DFT results

Calculations on Y3S4 (C2/m) with r²SCAN+rVV10 yield a volume of 23.6 A^3/atom.

Calculations on berlinite (AlPO4) with DFT (r2SCAN) yield a volume of 12.9 A^3/atom. As measured, AlPO4 (P3121) has a volume of 12.89 Å³/atom (diffraction).

With hybrid DFT (HSE06), we obtain for Bi3AsSe3 (P21/m) a volume of 30.9 A^3/atom.

With DFT (r2SCAN), we obtain for NpBi3 (I4/mmm) a volume of 30.4 A^3/atom.

With r²SCAN+rVV10, we obtain for Hg3SeS2 (Fdd2) a volume of 26.7 A^3/atom.

Calculations on Th2CN (P4/mmm) with DFT (r2SCAN) yield a volume of 18.4 A^3/atom.

With DFT (r2SCAN), we obtain for MgZr4N5 (R-3m) a volume of 11.8 A^3/atom.

Calculations on Li5Sr2Al5 (Pmmm) with r²SCAN+rVV10 yield a volume of 21.0 A^3/atom.

With DFT (r2SCAN), we obtain for Pr3Pd2PtAl3 (P-62m) a volume of 21.5 A^3/atom.

Calculations on Ba3Cd2P4 (C2/m) with r²SCAN+rVV10 yield a volume of 27.4 A^3/atom.

Calculations on Sr2GaSbO6 (R-3) with r²SCAN+rVV10 yield a volume of 12.1 A^3/atom.

With r²SCAN+rVV10, we obtain for Cd(C6H6PO2)Cl·H2O (C2/c) a volume of 10.7 A^3/atom. In experiments on it, the volume is 11.03 Å³/atom (diffraction).